Formula  Space group  Case  Method  Remark  Result  measured
MgCrRh2  P4/mmm, #123  -  PET-OMat-S (machine-learned potential)  -  elastic constant C44 95.99 GPa; Poisson's ratio (Hill average) 0.317; longitudinal speed of sound in a polycrystal 5.075 km/s; transverse speed of sound in a polycrystal 2.625 km/s; elastic Debye temperature 359.9 K  -
Ru6Cd5P  Immm, #71  -  DFT-PBEsol  -  density of states within about 0.4 eV of the Fermi level 1.067 states/eV per atom; spin polarisation near the Fermi level -0.48 %; shear modulus (Hill average) 56.37 GPa; Young's modulus (Hill average) 149.9 GPa; largest spin moment on one atom 0.236 μB; Poisson's ratio (Hill average) 0.330  -
YCuZnIn2  I4mm, #107  -  r²SCAN+rVV10  -  density of states within about 0.2 eV of the Fermi level 0.385 states/eV per atom  -
HfPd  P4/nmm  +1.5% biaxial strain in the (110) plane  DFT-HSE06  -  volume 19 Å³ per atom  -
Li4IrO4  I4/m, #87  -  DFT-HSE06  not the ground state  formation energy -1.6 eV per atom  -
Cs2GeI4  I4/mmm, #139  -  DFT-r2SCAN  -  bulk modulus 14 GPa  -
Pd4Cu3Sn2  C2/m, #12  +2% biaxial strain in the (100) plane, other dimensions held  DFT-HSE06  -  density of states within about 0.2 eV of the Fermi level 0.223 states/eV per atom; energy relative to the unstrained cell 11.67 meV/atom; mean in-plane stress, positive in tension 5.807 GPa  -
Ta8Ni3Pt  Ibam, #72  -  DFT-r2SCAN  -  formation energy -0.3 eV per atom  -
Ti4S5Se2Te  P3m1, #156  -  DFT (LDA)  -  calculated band gap 0.0 eV  -
IrPb  P6_3/mmc, #194  -  DFT-HSE06  -  density of states within about 0.2 eV of the Fermi level 0.317 states/eV per atom; mean Fermi velocity 9.186 10⁵ m/s  -
Ti3Se4  C2/m, #12  -0.75% uniaxial strain along [001]  PBEsol+DMFT  -  largest lasting moment of a d shell in the paramagnet 0.529 μB; largest instantaneous moment of a d shell 1.606 μB; mass enhancement of the quasiparticles 1.425  -
GaAl4AsSb4  Imm2, #44  at 3 GPa  PET-OMAD-S+D3(BJ) (machine-learned potential)  -  volume 26 Å³ per atom  -
cubic SrVO3  Pm-3m  +6.75% shear strain between [110] and [001]  DFT (LDA)  doubtful: the k-mesh, or the interpolation on it, may be too coarse  net magnetic moment 0.1 μB per atom  -
Ta2VS2Se4  P3m1, #156  -  rev-vdW-DF2  -  net magnetic moment 0.1 μB per atom  -
Pd3Ge  P6_3/mmc, #194  -  PET-OMat-S (machine-learned potential)  -  volume 15 Å³ per atom  -
BaAu3Ni2  P6/mmm  -  DFT-PBEsol  -  volume 19 Å³ per atom  -
Al4CO4  Cmc2_1, #36  -  TPSS  -  calculated smallest direct gap 4.116 eV  -
W2MoS4Te2  Cm, #8  -1% uniaxial strain along [010]  rev-vdW-DF2  -  volume 20 Å³ per atom  -
Au2TeBr6  R-3, #148  -  r²SCAN+D3(BJ)  -  bulk modulus 20 GPa  -
Ge2CuS3  P-3m1, #164  -  DFT-PBEsol  -  volume 17 Å³ per atom  -
2H-CuAlO2  P6_3/mmc, #194  +2.4% uniaxial strain along [11-20]  DFT-PBEsol  doubtful  hole mass (harmonic mean over directions) 5.664 m_e  unstrained CuAlO2 (delafossite 3R, R-3m): hole mass = 0.6 m_e (single crystal, in the basal plane, 300 K, ARPES)
IrAl2  Fm-3m, #225  -2% uniaxial strain along [111]  WC  -  density of states within about 0.2 eV of the Fermi level 0.416 states/eV per atom; mean Fermi velocity 8.467 10⁵ m/s  -
VNbO4  Cmm2, #35  spins parallel  DFT-r2SCAN  doubtful: the cell isn't fully relaxed  volume 11 Å³ per atom  -
C12H6N2O2S2  P21/c  at 2 GPa  r²SCAN+D3(BJ)  -  lattice constant a 7.822 Å; lattice constant b 4.533 Å; lattice constant c 15.29 Å; density 1.862 g/cm³; mean distance to the nearest neighbour 1.224 Å; shortest distance from H to its first shell of neighbours 1.029 Å  C12H6N2O2S2 (P21/c): a = 8.236 Å (single crystal, 171 K, single-crystal X-ray diffraction, on the paper's own axes)